cubic perovskite CaHfO3, at 6 GPa; HSE06@PBE; theoretical band gap 5.63 eV
ordered Sc0.5In0.5N in No. 12, +4.5% biaxial strain in the (001) plane; PBEsol; theoretical band gap 0.85 eV
O4SiTi in No. 216, +1.5% biaxial strain in the (001) plane; LDA+U; theoretical band gap 4.16 eV
β-GaTe; revPBE (remark: doubtful: so small a gap may close between the k-points); theoretical band gap 0.10 eV [experimental value: GaTe (P63/mmc): smallest direct gap 1.45 eV (film, optical transmission)]
ordered Ba0.5Ca0.5TiO3 in No. 44; PBEsol; theoretical band gap 2.27 eV
GeIn2MgO6 in No. 187; PBEsol; theoretical band gap 0.00 eV
HfSe2Te2W, freestanding sheet; WC; theoretical band gap 0.00 eV
W2MoO9 in Cmmm, +1.2% uniaxial strain along [010]; HSE06@PBE; theoretical band gap 1.84 eV